Simulation summary

According to r2SCAN+SOC, cubic ScZrZn₂ (space group #225) has a D(E) averaged from about 0.2 eV below to about 0.2 eV above EF of 0.833 states/eV per atom and an avg. Fermi velocity vF of 2.691 10⁵ m/s.

According to r2SCAN, the Y_Sn defect in hexagonal Ti₂Sn (space group #194) (1-in-12 replacement) has a substitution energy of 2.84 eV.

According to r2SCAN+rVV10, Ge substituting for Si (4-fold site) in Sr2MgAu4Si3 (space group P-4m2) (1 in 12) has a D(E) averaged from about 0.4 eV below to about 0.4 eV above EF of 0.365 states/eV per atom.

At the HSE06+D3(BJ) level, triclinic BiN₉ (space group #2) shows a theoretical largest gap near EF of 3.070 eV and a theoretical energy gap between occupied and unoccupied states of 3.070 eV.

At the HSE06 level, the LiVSi₂O₆ clinopyroxene (001) surface (space group #15) (film thickness 9.9 Å) shows a surface energy σ of 1.31 J/m².

According to HISS, the neutral Pd_Zn defect in tetragonal WPd₆Zn (space group #123) (32-atom host supercell) has a D(E) averaged from about 0.4 eV below to about 0.4 eV above EF of 0.253 states/eV per atom.

At the r2SCAN+D3(BJ) level, a sheet of orthorhombic CuCN₂ (space group #63) (1L) shows a D(E) averaged from about 0.4 eV below to about 0.4 eV above EF of 0.314 states/eV per atom.

According to SevenNet-0 (machine-learned potential), Rh2O3(II)-type Al₂O₃ has a ΔEf of -2.96 eV/atom. Measurements on Al2O3 (R-3c) find a formation enthalpy of -1675 kJ/mol (298.15 K).

According to HISS, hexagonal Fe₆In₂B (space group #189) has a D(E) averaged from about 0.4 eV below to about 0.4 eV above EF of 0.216 states/eV per atom, a spin polarization near the Fermi level of -6.27 % and a largest atomic spin magnetic moment of 3.009 μB.

According to r2SCAN, the rhombohedral Cr₂GaC (11-20) surface (space group #166) (film thickness 8.5 Å) has a D(E) averaged from about 0.2 eV below to about 0.2 eV above EF of 0.574 states/eV per atom, a spin polarization near the Fermi level of 19.59 % and a largest atomic spin magnetic moment of 2.965 μB.

At the HSE06+D3(BJ) level, monoclinic ordered Hf₀.₅Zr₀.₅Se₁.₅Te₀.₅ (space group #12) shows a theoretical largest gap near EF of 0.404 eV and a theoretical energy gap between occupied and unoccupied states of 0.404 eV.

According to WC, the Ta_In defect in L12 Pt₃In (space group #221) (1-in-8 replacement) has a D(E) averaged from about 0.4 eV below to about 0.4 eV above EF of 0.621 states/eV per atom.

According to optB88-vdW, a neutral Mg vacancy in BaCaMgZn (space group F-43m) (32-atom cell) has a D(E) averaged from about 0.4 eV below to about 0.4 eV above EF of 0.855 states/eV per atom.

At the HSE06 level, the tetragonal Cs₂PdI₂Cl₄ (100) surface (space group #139) (film thickness 12.1 Å) shows a surface energy σ of 0.10 J/m².

At the r2SCAN level, the tetragonal Y₅Sn₃ (101) surface (space group #140) (film thickness 8.1 Å) shows an average distance from each atom to its closest neighbor of 3.095 Å, a slab thickness between the outermost nuclei of 6.728 Å and a min. internuclear distance of 3.012 Å.

At the PET-OMAD-S (machine-learned potential) level, the orthorhombic PtPd₂Cu (010) surface (space group #63) (film thickness 7.7 Å) shows a surface energy σ of 1.81 J/m².

According to HSE06, a (10-10) film of MgLaPd₂Ge₂ (film thickness ~8 Å, plane indexed on the ordered lattice) has a theoretical band gap Eg of 0.00 eV.

At the PBEsol level, the Al_Ge defect (10-fold site) in orthorhombic LaGe₅ (space group #71) (1-in-20 replacement) shows a substitution energy of 0.01 eV.

At the r2SCAN level, the Zn_Ga defect (next to 1 In, 1 S and 2 Se) in a sheet of ordered In₀.₂₅Ga₀.₇₅Se₀.₇₅S₀.₂₅ (1-in-12 replacement) shows an a-axis length of 3.801 Å, a lattice parameter b of 6.598 Å, a z_max − z_min of the atomic positions of 5.104 Å, a mean dopant–neighbour distance over the 4 closest atoms of 2.474 Å and a change in the in-plane area per atom of 0.870 %.

At the PET-OMat-S (machine-learned potential) level, trigonal ordered SnCd₀.₇₅Hg₀.₂₅S₂ (space group #164) shows a Voigt–Reuss–Hill shear modulus of 8.39 GPa, a VRH Young's modulus of 21.76 GPa, a stiffness matrix element C11 of 70.09 GPa, a stiffness matrix element C12 of 21.58 GPa, a stiffness matrix element C13 of 3.37 GPa and a stiffness matrix element C33 of 14.33 GPa.

According to PBEsol, tetragonal Mn₃CoNi₄Al₈ (space group #139) has a MnNiAl₂–CoNiAl₂ mixing energy (P4/mmm endmembers as reference) of 14.94 meV per atom, a Voigt–Reuss–Hill shear modulus of 74.28 GPa, a VRH Young's modulus of 193.1 GPa, a highest zone-center phonon frequency of the computed cell of 399.4 1/cm, a Poisson's ratio (Voigt–Reuss–Hill average) of 0.300 and a longitudinal acoustic velocity (polycrystalline average) of 6.644 km s⁻¹.

At the r2SCAN+rVV10 level, the Sb_As defect in triclinic H₂CuFe₂As₂O₁₀ (space group #2) (1-in-4 replacement) (remark: not the ground state) shows a net magnetic moment of the simulation cell (spin only) of 22 μB and a largest atomic spin magnetic moment of 4.045 μB.

At the HSEsol level, the trigonal Sc₂Pd₃Al (10-10) surface (space group #164) (film thickness 3.9 Å) shows a D(E) averaged from about 0.2 eV below to about 0.2 eV above EF of 0.541 states/eV per atom.

According to PBEsol, tetragonal Y₃Pt₂Ni (space group #123) has an atomic volume of 19.9 Å³ per atom.